CoPdPtNi2 [Pc] (2 + 2 superlattice) was studied in PET-OMat-S (machine-learned potential), where its average volume per atom equals 13 Å^3/atom.

Within PBEsol, SnGeSi2O8 [Pm] (1 + 1 superlattice) is found to have an average volume per atom of 9 Å^3/atom.

Within PBEsol, MgZnCd2O4 [P4/mmm] (1 + 1 superlattice) is found to have an average volume per atom of 12 Å^3/atom.

Within rev-vdW-DF2, TaMoSe2S2 [P-6m2] (2 + 2 superlattice) is found to have an average volume per atom of 20 Å^3/atom.

Al4PAs2Sb [Amm2] was studied in PET-OMAD-S+D3(BJ) (machine-learned potential), where its average volume per atom equals 23 Å^3/atom.

In2GaSb3 [P3m1] was studied in PET-OMat-S (machine-learned potential), where its average volume per atom equals 34 Å^3/atom.

PbSnSSe [P4/mmm] was studied in r2SCAN, where its average volume per atom equals 27 Å^3/atom.

In2AlGaSSe3 [P3m1] (1 + 1 superlattice) was studied in PBE+D3(BJ), where its average volume per atom equals 26 Å^3/atom.

Within PBE, AlGaP2 [P-4m2] (4 + 4 superlattice) is found to have an average volume per atom of 21 Å^3/atom.

HfSiO4 [I4_1md] was studied in MACE-MPA-0 (machine-learned potential), where its average volume per atom equals 10 Å^3/atom. Experimentally, HfSiO4 (I41/amd) has a volume of 10.73 Å³/atom (diffraction).

MoReS2TeSe [Pm] (1 + 1 superlattice) was studied in rev-vdW-DF2, where its average volume per atom equals 20 Å^3/atom.

AlGaAsP [Pmm2] (2 + 2 superlattice) was studied in r2SCAN, where its average volume per atom equals 22 Å^3/atom.

Within PBEsol, HfScV2Al4Sb4 [C222] (2 + 2 superlattice) is found to have an average volume per atom of 18 Å^3/atom.

Within EAM (force field), Ti2CoCu [P4/nmm] is found to have an average volume per atom of 15 Å^3/atom.

Li2SeO3 [Cc] was studied in SevenNet-0 (machine-learned potential), where its average volume per atom equals 12 Å^3/atom.

Within r2SCAN, MgLa2O4 [I4/mmm] is found to have an average volume per atom of 14 Å^3/atom.